{"compound": "Rh2O3(II)-type Ga2O3", "system": "ε = +2% along [001], all other strain components zero", "method": "evGW0@PBEsol", "computed minimum direct band gap [eV]": 4.409, "measured": "unstrained Ga2O3 (β, C2/m): smallest direct gap = 4.9 eV (ARPES)"}
{"compound": "SnHfSr2O6", "space_group": "C2/m", "method": "AM05", "volume [Å³/atom]": 13.6}
{"compound": "GeO", "space_group": "Pmn2_1", "method": "r²SCAN+rVV10", "wavenumber of the lowest-lying optical phonon at the Brillouin zone centre (negative if imaginary) [cm^-1]": 109.2, "directionally averaged lattice thermal conductivity κ_L at 300 K [W/(m·K)]": 13.45, "mean phonon thermal conductivity κ_ph at 300 K, excluding phonon-isotope scattering [W/(m·K)]": 13.84}
{"compound": "InSc2YN4", "space_group": "Cmmm", "system": "under biaxial strain of +0.5% in the (001) plane", "method": "revTPSS", "volume [Å³/atom]": 12.8}
{"compound": "β-Si3N4", "system": "under 9 GPa", "method": "DFT-PBEsol", "volume [Å³/atom]": 10.1, "measured": "Si3N4 (P63/m) at ambient pressure: volume = 10.39 Å³/atom (150 K, diffraction)"}
{"compound": "β-W", "system": "under biaxial strain of +1.5% in the (001) plane", "method": "DFT-r2SCAN", "volume [Å³/atom]": 16.5, "measured": "unstrained W (Pm-3n): volume = 16.42 Å³/atom (diffraction)"}
{"compound": "C38-type AlMnGe", "system": "under 15 GPa", "method": "DFT-r2SCAN", "magnetic moment [μ_B/atom]": 0.73, "measured": "AlMnGe (Cu2Sb type, P4/nmm) at ambient pressure: saturation moment per atom = 0.567 μB"}
{"compound": "Ti2VGeSi5", "space_group": "C2", "method": "DFT (LDA)", "volume [Å³/atom]": 13.4}